First-principles data

Ga2B4As3Sb3 (P3m1, #156) (ε_biax = +2% in the (0001) plane) was studied in DFT (r2SCAN), where its volume equals 19.5 Å³/atom.
Ca2In2S5 (P-3m1, #164) (ε_biax = -0.8% in the (0001) plane) was studied in PET-MAD-S 1.6+D3(BJ) (machine-learned potential), where its volume equals 24.6 Å³/atom.
InGaB2N3Sb (Cm, #8) was studied in DFT (PBEsol), where its volume equals 15.9 Å³/atom.
Within AM05, La2YMg (Pmmm, #47) is found to have a volume of 31.8 Å³/atom.
Na3TaS2Se2 (Fmm2, #42) was studied in DFT (PBEsol), where its volume equals 23.9 Å³/atom.
Within DFT (PBEsol), Nb3Ru4Ir (I4/mmm, #139) is found to have a volume of 15.0 Å³/atom.
Within optB86b-vdW, Ti4Pd (I4/mmm, #139) is found to have a volume of 16.2 Å³/atom.
Mn2FeNi (Pmm2, #25) (6 GPa) was studied in hybrid DFT (HSE06), where its volume equals 9.8 Å³/atom.
Within DFT (PBEsol), VO (R-3m, #166) is found to have a volume of 8.6 Å³/atom. Measurements on VO (Fm-3m) find a volume of 8.57 Å³/atom (diffraction).
Within SCAN+rVV10, RbKMgH4 (I4mm, #107) (20 GPa) is found to have a volume of 11.0 Å³/atom.
TaN2F4 (P-1, #2) was studied in rVV10 (remark: doubtful: the cell's symmetry or starting geometry may have kept it from a lower structure), where its volume equals 16.8 Å³/atom.
HfIr2Ga (I4/mmm, #139) (ε_biax = -0.8% in the (001) plane) was studied in TM, where its volume equals 15.2 Å³/atom.